Computed values

Q: What does GW (G₀W₀@HSE06) give for ordered Sc<sub>0.75</sub>Al<sub>0.25</sub>N in Pm-3m (under 20 GPa)?
A: The calculated E<sub>gap</sub> is 1.6 eV.

Task: estimate the HSE06 result for Ti<sub>4</sub>MoCo<sub>3</sub> in P4/mmm.
Answer: calculated E<sub>gap</sub> 0.0 eV

Task: estimate the TASK result for CdSc<sub>2</sub>O<sub>4</sub> in P-42m.
Answer: calculated E<sub>gap</sub> 4.5 eV

Task: estimate the HISS result for rock-salt AlN (ε<sub>biax</sub> = -3.6% in the (001) plane, all other strains zero).
Answer: calculated E<sub>gap</sub> 6.9 eV
Experimentally, unstrained AlN (P63mc) has a band gap of 6.23 eV (300 K).

Task: estimate the evGW@r2SCAN result for ScAgTe<sub>2</sub> in P-42<sub>1</sub>m.
Answer: calculated E<sub>gap</sub> 1.6 eV

Task: estimate the HSE06 result for CeScSi in I4/mmm ((001) in-plane biaxial strain of -1%).
Answer: calculated E<sub>gap</sub> 0.0 eV

Q: What does evGW@r2SCAN give for MgCdZnSe3 in P1?
A: The calculated E<sub>gap</sub> is 3.1 eV.

Q: What does M06-SX give for Ba<sub>2</sub>AlNbO<sub>6</sub> in Fm-3m?
A: The calculated E<sub>gap</sub> is 5.1 eV.

Q: What does DD-r2SCANH give for BaSrCaSeO<sub>6</sub> in F-43m?
A: The calculated E<sub>gap</sub> is 5.7 eV.

Q: What does HSE12s give for SrIrZn<sub>2</sub> in R3m ((0001) in-plane biaxial strain of -3%)?
A: The calculated E<sub>gap</sub> is 0.0 eV.

Task: estimate the DD-PBE0 result for Cd7HgSe8 in P3m1.
Answer: calculated E<sub>gap</sub> 1.0 eV

Task: estimate the HSE06 result for NiGe in P4/nmm (in the NiSi lattice).
Answer: calculated E<sub>gap</sub> 0.0 eV

Task: estimate the rev-vdW-DF2 result for NiAs-type SnCu in P6<sub>3</sub>/mmc.
Answer: calculated E<sub>gap</sub> 0.0 eV

Q: What does vdW-DF3-opt2 give for Nb<sub>2</sub>Si in P6<sub>3</sub>/mmc (in the Hf<sub>2</sub>Si lattice)?
A: The calculated E<sub>gap</sub> is 0.0 eV.

Q: What does optB86b-vdW give for HfAuZn2 in F-43m?
A: The calculated E<sub>gap</sub> is 0.0 eV.

Q: What does r2SCAN give for Co<sub>2</sub>PtPdSi<sub>2</sub> in P4mm?
A: The calculated E<sub>gap</sub> is 0.0 eV.

Q: What does r2SCAN give for CaLaZnIn in F-43m?
A: The calculated E<sub>gap</sub> is 0.0 eV.

Task: estimate the LDA result for SnGe8Si3 in P3m1.
Answer: calculated E<sub>gap</sub> 0.0 eV

Q: What does DD-r2SCANH give for BaSrMgWO<sub>6</sub> in F-43m (under 7.5 GPa)?
A: The calculated E<sub>gap</sub> is 5.1 eV.

Task: estimate the rVV10 result for AlSiTe<sub>3</sub> in P-31m (in the InSiTe<sub>3</sub> lattice).
Answer: calculated E<sub>gap</sub> 0.6 eV

Q: What does MGGAC give for ScIn2AlN4 in Amm2 (at 5 GPa)?
A: The calculated E<sub>gap</sub> is 2.0 eV.

Q: What does HSE06 give for Ga<sub>3</sub>Al<sub>4</sub>P<sub>3</sub>As<sub>4</sub> in R3m (in the In<sub>3</sub>Al<sub>4</sub>P<sub>3</sub>As<sub>4</sub> lattice)?
A: The calculated E<sub>gap</sub> is 1.5 eV.

Q: What does evGW@r2SCAN give for ScGaO<sub>2</sub>Se in P4mm?
A: The calculated E<sub>gap</sub> is 3.4 eV.

Q: What does PBEsol give for SrSi2-type BaSi<sub>2</sub>?
A: The calculated E<sub>gap</sub> is 0.0 eV.
When BaSi2 (Pnma) is measured, the band gap is 1.24 eV (diffuse reflectance).

Task: estimate the PBEsol result for B4 ZnO (ε<sub>biax</sub> = +2.4% in the (10-10) plane, all other strains zero).
Answer: calculated E<sub>gap</sub> 0.6 eV
Experimentally, unstrained ZnO (P63mc) has a band gap of 3.4 eV.

Q: What does revTPSS give for NaAlS<sub>2</sub> in I-4m2?
A: The calculated E<sub>gap</sub> is 2.7 eV.

Task: estimate the r2SCAN+SOC result for Cd3ZnSe3Te in Pm (-2.4% biaxial strain in the (010) plane).
Answer: calculated E<sub>gap</sub> 1.1 eV

Task: estimate the DD-RSH-CAM result for MgCd<sub>3</sub>SSe<sub>3</sub> in R3m ((0001) in-plane biaxial strain of -1%).
Answer: calculated E<sub>gap</sub> 2.3 eV

Q: What does HSE06 give for Ba5Te3SSe in Cm?
A: The calculated E<sub>gap</sub> is 2.4 eV.

Q: What does HSE06 give for HfRuCoAl in F-43m (remark: doubtful)?
A: The calculated E<sub>gap</sub> is 0.6 eV.

Q: What does HSE06 give for K2NiF4-type Ba<sub>2</sub>ZrO<sub>4</sub> ((001) in-plane biaxial strain of -3%)?
A: The calculated E<sub>gap</sub> is 4.8 eV.

Q: What does HSE06 give for CaPdSb<sub>2</sub>O<sub>6</sub> in R3?
A: The calculated E<sub>gap</sub> is 2.1 eV.